Within r2SCAN, a randomly mixed alloy of Ir0.75Pb0.25O2 [P42/mnm, #136] is found to have a V/N of 11.5 A^3/atom.

Within r²SCAN+U, Mn3Sr4O10 [Cmce, #64] is found to have a V/N of 12.6 A^3/atom. Measurements on it find a volume of 12.58 Å³/atom (293 K, diffraction).